Simulation summary

## Li (Fm-3m)
MACE-MPA-0 (machine-learned potential) results
volume: 20 Å³/atom
observed: volume = 21.35 Å³/atom (diffraction)

## GeSiO<sub>4</sub> (Cmmm, orthorhombic)
DFT-PBE results
formation energy: -2.0 eV/atom

## InGaSe2 (P-6m2), neutral Se-on-Ga antisite, 32-atom cell, from the pure elements
DFT (LDA) results
remark: doubtful: it includes the strain energy of another functional's geometry
formation energy: 2.1 eV

## MnCo2Si, (110) film, about 8 Å thick
optB86b-vdW results
work function: 5.0 eV

## Cd5Se4Te (I-4m2)
MACE-MPA-0 (machine-learned potential) results
bulk modulus: 38 GPa

## GeBi<sub>2</sub>Te<sub>4</sub>, neutral tellurium vacancy (next to 3 Bi and 3 Ge) in a sheet, supercell of 28 atoms at an in-plane biaxial strain of +3%
HSE06@PBE results
remark: doubtful
electron affinity: 4.3 eV

## WSTe (P6<sub>3</sub>mc, hexagonal), nanosheet, 3L
r2SCAN+rVV10 results
remark: doubtful
work function: 3.1 eV

## β-TaNO (P21/c), (001) surface, 10.3 Å film
DFT-PBEsol results
remark: doubtful: it includes the strain energy of another functional's geometry
surface energy: 1.9 J/m2

## pyrite FeS<sub>2</sub> (Pa-3, cubic), manganese-on-iron substitution, substitution level 1/8
DFT-PBE results
lattice constant a: 5.420 Å
mean distance from the doped site to its 6 nearest neighbours: 2.281 Å
change in volume per atom: 0.871 %

## NiCuAl (I4mm)
MACE-MPA-0 (machine-learned potential) results
volume: 12 Å³/atom

## baddeleyite (ZrO<sub>2</sub>), (001) facet, 10.4 Å thick
PBE0@PBE results
ionization potential: 8.6 eV

## LuLaO<sub>3</sub> (P-3m1, trigonal), neutral lutetium vacancy, 30-atom supercell, referenced to the pure elements
DFT-r2SCAN results
remark: doubtful: it includes the strain energy of another functional's geometry
formation energy: 13.4 eV